First-principles data

PET-MAD-S 1.6+D3(BJ) (machine-learned potential) run on HgAt2 (Cmc21) (remark: doubtful: it relaxed to a cell whose proportions differ from the given one's by over 8%) finished: average volume per atom = 43.0 Å3/atom
rev-vdW-DF2 run on YPt (Cmcm) finished: average volume per atom = 22.0 Å3/atom
hybrid DFT (HSE06) run on CdZnSi2Sb3P (P1) finished: average volume per atom = 26.4 Å3/atom
DFT (r2SCAN) run on B2 TiRu (Pm-3m), -4.5% uniaxial strain along [111] finished: average volume per atom = 14.2 Å3/atom [observed: unstrained TiRu (Pm-3m): volume = 14.47 Å³/atom (diffraction)]
DFT-PBEsol run on Rb2BaPtO4 (I-4m2) finished: average volume per atom = 18.1 Å3/atom
GFN1-xTB (tight binding) run on Al6P5As (P3m1) finished: average volume per atom = 21.5 Å3/atom
DFT-PBEsol run on Ca4S3Se (P4/mmm), at 0.5 GPa finished: average volume per atom = 22.9 Å3/atom
DFT-PBEsol run on BaY2O4 (Fd-3m), +2.25% biaxial strain in the (110) plane finished: average volume per atom = 17.6 Å3/atom